Calculated properties

| Crystal | Space group | Method | Remark | Magnetization M [Bohr magnetons per atom] | experiment |
|---|---|---|---|---|---|
| cadmium hafnate | #148 | HSE06 | - | 0.00 | - |
| montroseite vanadium oxyhydroxide | - | r2SCAN+rVV10 | the magnetic order is undecided | 0.50 | - |
| Mg2TeBr2 | R-3m | vdW-DF-cx | - | 0.00 | - |
| CaCu4P2 | #166 | r2SCAN | - | 0.00 | - |
| Pt5AuO8 | #115 | r2SCAN | - | 0.06 | - |
| ErPdPt2 | P4/mmm | PBE | 4f moments left out | 0.00 | - |
| Y5Mo2O12 | C2/m | r2SCAN | - | 0.00 | - |
| Ca2Mn2NiAs3 | #194 | r2SCAN | - | 0.00 | - |
| K3LiSiS4 | #5 | PBE | - | 0.00 | - |
| ScBN2 | I-42d | r2SCANh | - | 0.00 | - |
| CsEuInTe3 | #63 | PBE | - | 1.15 | - |
| TlTiNbO5 | #11 | r2SCAN+rVV10 | - | 0.00 | - |
| YPt4Al2 | P42/mnm | PBE | - | 0.00 | - |
| Fr3AlCl6 | #57 | r2SCAN+rVV10 | - | 0.00 | - |
| Lu2PdZn | #225 | r2SCAN | - | 0.00 | - |
| hafnium carbodiimide | #139 | HSE06 | - | 0.00 | - |
| MnPdAs | Pnma | r2SCAN | - | 1.34 | - |
| Mg2NbN3 | #63 | r2SCAN | - | 0.00 | - |
| U2O2Te | I4/mmm | r2SCAN+rVV10 | - | 0.00 | - |
| UON | #216 | PBEsol | - | 0.33 | - |
| HgTeI | #14 | r2SCAN+rVV10 | - | 0.00 | - |
| CeNi4Al | #65 | r2SCAN | - | 0.06 | - |
| Rb2Pd3S4 | #69 | HSEsol | - | 0.00 | - |
| PrFe4B4 | P42/n | PBE | 4f moments left out | 0.07 | - |
| Pb3PO2F7 | #38 | r2SCAN+rVV10 | - | 0.00 | - |
| AuInPb | #131 | r2SCAN | - | 0.00 | - |
| Hf3Bi | #164 | r2SCAN+rVV10 | - | 0.00 | - |
| Mg2TaWN5 | #8 | r2SCAN | - | 0.00 | - |
| SrCd2P2 | #164 | PBE | - | 0.00 | - |
| SrNiSi2O6 | #15 | r2SCAN+U | - | 0.00 | - |
| Fe2AlB2 | #127 | r2SCAN | - | 0.60 | FeAl0.5B (alloy, Cmmm): saturation moment per atom 0.488 μB (5 K, SQUID saturation magnetization) |
| barium hexafluoroplatinate | #148 | HSEsol | - | 0.00 | - |